{"compound": "LiCu3Te2", "space_group": "I-42d", "method": "r2SCAN", "calculated E_gap [eV]": 0.6}
{"compound": "LiPaN2", "space_group": "R-3m", "method": "optB86b-vdW", "volume [Å³ per atom]": 13}
{"compound": "BiGaO3", "space_group": "Cmcm", "method": "HSE06", "calculated E_gap [eV]": 3.2}
{"compound": "wurtzite-derived Zn2SbN3", "space_group": "Cmc21", "method": "HSE06", "calculated smallest valence-to-conduction band separation at the same k-point [eV]": 1.53, "expt.": "Zn2SbN3 (alloy, P63mc): band gap 1.55 eV (film, 4.25 K, near-band-edge photoluminescence)"}